Calculated properties

YNi$_2$Si$_2$ (I4/mmm), (001) plane strained biaxially by +1.5% by PBEsol → lattice constant a 3.984 Å, lattice constant c 9.325 Å, density 5.890 g/cm³, mean distance to the nearest neighbour 2.444 Å, shortest distance from Si to its first shell of neighbours 2.289 Å, longest distance from Si to its first shell of neighbours 2.408 Å; vs expt.: unstrained YNi2Si2 (I4/mmm): a = 3.959, c = 9.55 Å (diffraction)
GeO$_2$ (Pnma) by PBEsol (remark: doubtful) → hole mass (harmonic mean over directions) 3.506 m_e